Computed values

[vdW-DF-cx] Sn2Si3 [Cm], on the lattice of Ge2Si3: density of states N(E) averaged over approximately E_F ± 0.2 eV = 0.086 states/eV per atom
[r2SCAN+rVV10] Ga2Mn2Ge [No. 164]: magnetic moment per atom = 1.0 μB per atom
[HSE06] RuZr2Ti [No. 139]: density of states N(E) averaged over approximately E_F ± 0.2 eV = 0.773 states/eV per atom
[TM] NiPtMo2 [No. 47]: density of states N(E) averaged over approximately E_F ± 0.2 eV = 0.852 states/eV per atom, Fermi-surface average of v_F = 3.524 10⁵ m/s
[optB86b-vdW] In2Al2NSb3 [R3m]: density of states N(E) averaged over approximately E_F ± 0.2 eV = 0.176 states/eV per atom
[HSE06] SnZnAg2STe3 [No. 8]: calculated lowest direct band-gap energy E_dir = 0.455 eV
[LDA] RuRhZnSn [F-43m]: calculated E_gap = 0.0 eV
[r²SCAN] ZnCu2I3Cl [No. 8]: electron band mass = 0.27 m0
[r²SCAN] Al2Zn5S8 [No. 119]: volume = 20 Å³ per atom
[LDA] OsTi3 [No. 71]: volume = 15 Å³ per atom
[r²SCAN] rutile tin dioxide [No. 136], uniaxial strain ε = -3% along [001]: volume = 12 Å³ per atom [measured: unstrained SnO2 (P42/mnm): volume = 11.92 Å³/atom (diffraction)]
[PET-MAD-S 1.6 (machine-learned potential)] ZnAgPdCa [No. 160]: formation energy from the elements = -0.4 eV atom⁻¹
[PBEsol] Mg2BaSeS2 [No. 71], uniaxial strain ε = -3% along [001]: strain energy per atom = 6.072 meV atom⁻¹, uniaxial stress (tension positive) = -2.796 GPa
[r²SCAN] FrOsF6 [R-3m]: largest local spin magnetic moment μ_spin = 1.675 μ_B
[PBEsol] V5Fe3 [Cmmm]: calculated E_gap = 0.0 eV
[MACE-MPA-0 (machine-learned potential)] InHg2CuTe4 [No. 8], biaxially strained by +1.2% in the (010) plane: strain energy per atom = 1.817 meV atom⁻¹, ⟨σ_∥⟩ (tension positive) = 0.713 GPa
[PBEsol] hcp titanium, biaxially strained by +0.5% in the (10-10) plane: calculated E_gap = 0.0 eV [measured: unstrained Ti (P63/mmc): band gap = 0 eV (a metal, no gap)]
[r2SCAN+D4] AgBS2 [I-42d]: volume = 16 Å³ per atom
[r²SCAN] La3SbBiAs [No. 15]: density of states N(E) averaged over approximately E_F ± 0.4 eV = 0.122 states/eV per atom, largest normal-mode wavenumber at the simulation cell's Brillouin-zone center = 149.4 cm-1, mixing enthalpy with respect to Immm La3SbAs2 and Immm La3SbBi2 = 16.58 meV atom⁻¹
[LAK] Ga2ZnCuLa [No. 119]: density of states N(E) averaged over approximately E_F ± 0.2 eV = 0.363 states/eV per atom
[HSE06] Sc2TiAl [Fm-3m]: density of states N(E) averaged over approximately E_F ± 0.2 eV = 0.493 states/eV per atom, spin polarization ratio near the Fermi energy = -14.76 %, largest local spin magnetic moment μ_spin = 2.180 μ_B
[r²SCAN] Zn3Cu [Pmmm]: electrical resistivity at 300 K = 6 micro-ohm cm
[vdW-DF-cx] MnCd2S3 [No. 186] (remark: not the ground state): electron band mass = 0.13 m0
[PET-OMat-S (machine-learned potential)] NiCuAl2 [R3m]: modulus of rigidity (Hill average) = 54.23 GPa, Young's modulus (Voigt–Reuss–Hill average) = 141.7 GPa, C11 = 175.3 GPa, C12 = 94.61 GPa, C13 = 73.65 GPa, C33 = 276.2 GPa